Computed values

C16H10 in P2_1/c was studied in r²SCAN+rVV10, where its energy of formation equals 0.18 eV/atom.
Within r²SCAN+U, CoFe4La3O15Sr2 in R3m is found to have an electrons per atom (filled shells, Fe 3d) of 5.6, a band centre from the Fermi level (filled shells, Fe 3d) of -5.89 eV, an electrons per atom (filled shells, O 2p) of 5.0 and a band centre from the Fermi level (filled shells, O 2p) of -2.83 eV.
Within DFT-r2SCAN, AsInN2Zr4 in P-6m2 is found to have a bulk modulus of 153 GPa.
Within r²SCAN+rVV10, Y4PtAsTe2 in P2/m is found to have a nearest neighbours (Y–Pt) of 2.81 Å, a nearest neighbours (Y–As) of 2.87 Å and a nearest neighbours (Y–Te) of 3.11 Å.
Pt2ScSi2 in C2/m was studied in DFT-r2SCAN, where its interband ε2 (3 eV) equals 11 and its interband ε2 (5 eV) equals 8.3.
Within DFT-r2SCAN, CoNi in Pmma is found to have a quadrupole coupling size (Ni) of 1.92 MHz and a highest NQR line (Ni) of 0.983 MHz.
In the lab, LiI (Fm-3m) shows a refractive index of 1.955 (at 589.3 nm) and an electronic permittivity of 3.8 (tabulated). Within r²SCAN+rVV10 shifted to the HSE06 gap, LiI in Fm-3m is found to have a refractive index at long wavelengths of 2.03, an electronic permittivity of 4.11, a refractive index at 589 nm of 2.09, a Abbe number of 25, an onset of direct absorption at 1 per μm of 5.41 eV and a calculated onset above band gap of 0.10 eV.
Within DFT-r2SCAN, NiPt6Zn in P4/mmm is found to have a field gradient Vzz (Ni) of 4.48 ×10²¹ V/m², a field gradient's asymmetry (Ni) of 0.00, a quadrupole coupling size (Ni) of 17.6 MHz, a highest NQR line (Ni) of 8.78 MHz and a field gradient Vzz (Zn) of 0.00 ×10²¹ V/m².